According to DFT-PBEsol, RaSrSTe [R3m] (remark: without LO-TO splitting) has a highest Γ-point phonon frequency of 175 cm-1.
According to HISS, Hf1 Ir2 La1 [P4/mmm, tetragonal] (remark: without LO-TO splitting) has a highest Γ-point phonon frequency of 196 cm-1.
According to PET-OMAD-S (machine-learned potential), KBiSTe [R3m] (remark: without LO-TO splitting) has a highest Γ-point phonon frequency of 205 cm-1.
According to MACE-MPA-0 (machine-learned potential), As1 In4 Sb3 [R3m, rhombohedral] (remark: without LO-TO splitting) has a highest Γ-point phonon frequency of 192 cm-1.
At the DFT-PBEsol level, Mo5 Nb1 Zr2 [C2/m, monoclinic] (remark: without LO-TO splitting) shows a highest Γ-point phonon frequency of 275 cm-1.
According to DFT-r2SCAN, Mg2 Sc1 [Fd-3m, cubic] (remark: without LO-TO splitting) has a highest Γ-point phonon frequency of 398 cm-1.
At the DFT-PBEsol level, Cu1 Ni2 W1 [I-4m2, tetragonal] (remark: without LO-TO splitting) shows a highest Γ-point phonon frequency of 264 cm-1.
According to CHGNet 0.3.0+D3(BJ) (machine-learned potential), S3 Se1 Sn2 [P-1, triclinic] (ε_biax = +1.6% in the (100) plane, all other strains zero) (remark: without LO-TO splitting) has a highest Γ-point phonon frequency of 264 cm-1.
According to r2SCAN+D3(BJ), 1T-HfSe2 [P-3m1] (at 3 GPa) (remark: without LO-TO splitting) has a highest Γ-point phonon frequency of 230 cm-1.
At the PET-OMat-S (machine-learned potential) level, Nb2 Re3 [C2/m, monoclinic] (remark: without LO-TO splitting) shows a highest Γ-point phonon frequency of 244 cm-1.
At the DFT-PBEsol level, Al1 B2 N2 P1 [I-4m2, tetragonal] (uniaxially strained by -1.5% along [110]) (remark: without LO-TO splitting) shows a highest Γ-point phonon frequency of 943 cm-1.
According to PET-OMAD-S (machine-learned potential), rock-salt YN (+0.5% equibiaxial strain in (001)) (remark: without LO-TO splitting) has a highest Γ-point phonon frequency of 247 cm-1.
According to DFT-PBEsol, Br1 Cl1 H2 Na4 O2 [Pm, monoclinic] (uniaxially strained by -3% along [010]) (remark: without LO-TO splitting) has a highest Γ-point phonon frequency of 3613 cm-1.
At the PET-MAD-S 1.6 (machine-learned potential) level, Ru1 Ti3 [Immm, orthorhombic] (-1% equibiaxial strain in (001)) (remark: without LO-TO splitting) shows a highest Γ-point phonon frequency of 287 cm-1.
According to PET-OMat-S (machine-learned potential), Al1 O4 W1 [Cmmm, orthorhombic] (uniaxially strained by -3% along [001]) (remark: doubtful: it relaxed to a cell whose proportions differ from the given one's by over 8%; without LO-TO splitting) has a highest Γ-point phonon frequency of 834 cm-1.
According to HSE06+D3, hcp Ar [P6_3/mmc, hexagonal] (remark: without LO-TO splitting) has a highest Γ-point phonon frequency of 63 cm-1.
At the rev-vdW-DF2 level, C2 Sr1 [P4_2/mnm, tetragonal] (remark: without LO-TO splitting) shows a highest Γ-point phonon frequency of 1884 cm-1. When C2 Sr1 (I4/mmm) is measured, the highest zone-centre phonon is 1847 cm⁻¹ (powder, Raman).
According to DFT-PBEsol, Pt1 S1 [P4_2/m, tetragonal] (-4.5% uniaxial deformation along [110], cell otherwise fixed) (remark: without LO-TO splitting) has a highest Γ-point phonon frequency of 476 cm-1.
According to DFT-HSE06, Al1 Ba1 Ca2 [P4/mmm, tetragonal] (remark: without LO-TO splitting) has a highest Γ-point phonon frequency of 195 cm-1.
According to DFT-PBEsol, As2 Ca4 H1 I1 [R-3m, rhombohedral] (remark: without LO-TO splitting) has a highest Γ-point phonon frequency of 664 cm-1.
At the DFT-PBEsol level, As2 Au1 Cs4 Cu1 [C2/m, monoclinic] (P = 4 GPa) (remark: without LO-TO splitting) shows a highest Γ-point phonon frequency of 289 cm-1.
According to DFT-PBEsol, Cd1 Mg1 S1 Se1 [Pmm2, orthorhombic] (P = 0.5 GPa) (remark: without LO-TO splitting) has a highest Γ-point phonon frequency of 340 cm-1.
At the PET-MAD-S 1.6 (machine-learned potential) level, Ga2 La3 Zn1 [P4/mmm, tetragonal] (remark: without LO-TO splitting) shows a highest Γ-point phonon frequency of 124 cm-1.
At the DFT-r2SCAN level, Au1 C1 N1 O1 [R-3, rhombohedral] (P = 4 GPa) (remark: without LO-TO splitting) shows a highest Γ-point phonon frequency of 2173 cm-1.
According to DFT-PBEsol, Mo2 Si6 V1 [C222, orthorhombic] (remark: without LO-TO splitting) has a highest Γ-point phonon frequency of 445 cm-1.
According to DFT-PBEsol, Al3 As1 P2 [Imm2, orthorhombic] (remark: without LO-TO splitting) has a highest Γ-point phonon frequency of 431 cm-1.
According to PET-OMAD-S (machine-learned potential), CaAlSi [Imma] (remark: without LO-TO splitting) has a highest Γ-point phonon frequency of 373 cm-1.
At the DFT-PBEsol level, Al1 Ga2 In1 Se6 [Cm, monoclinic] (remark: without LO-TO splitting) shows a highest Γ-point phonon frequency of 307 cm-1.
At the DFT-PBEsol level, half-Heusler ScPtSb (remark: without LO-TO splitting) shows a highest Γ-point phonon frequency of 229 cm-1.
According to DFT-r2SCAN, Br2 I1 Rb1 [R-3m, rhombohedral] (with the lattice vectors of KIBr2) (remark: without LO-TO splitting) has a highest Γ-point phonon frequency of 171 cm-1.
According to DFT-PBEsol, Ag1 Cd1 K1 S2 [P2/c, monoclinic] (remark: without LO-TO splitting) has a highest Γ-point phonon frequency of 346 cm-1.
At the DFT-r2SCAN level, Ba2Cu2CoO2S2 [I4/mmm] (at 12 GPa) (remark: without LO-TO splitting) shows a highest Γ-point phonon frequency of 588 cm-1.